DFT results

[DFT (PBE)] Ru4Ge3C (space group R3): mean atomic volume = 14 Å^3/atom
[DFT (PBEsol)] MnAs (space group P63/mmc): mean atomic volume = 15 Å^3/atom; vs experiment: MnAs (Pnma): volume 16.73 Å³/atom (diffraction)
[PET-MAD-S 1.6 (machine-learned potential)] GaAlSb2 (space group Cm): mean atomic volume = 29 Å^3/atom
[DFT (PBE)] Hg2GaAlS4 (space group I-4): mean atomic volume = 25 Å^3/atom
[DFT (PBE)] WCr3N4 (space group P-6m2), -1.6% biaxial strain in the (11-20) plane (remark: doubtful): mean atomic volume = 9 Å^3/atom
[PET-OMAD-S (machine-learned potential)] TaCo3 (space group R-3m), (0001) biaxial strain, ε = +1.2%: mean atomic volume = 12 Å^3/atom; vs experiment: unstrained TaCo3 (R-3m): volume 12.21 Å³/atom (diffraction)
[DFT (PBEsol)] ZrSiC2 (space group P63mc): mean atomic volume = 13 Å^3/atom
[DFT (PBE)] Ba2AgSi3 (space group Fddd), +2.4% uniaxial strain parallel to [001]: mean atomic volume = 27 Å^3/atom; vs experiment: unstrained Ba2AgSi3 (Fddd): volume 26.30 Å³/atom (diffraction)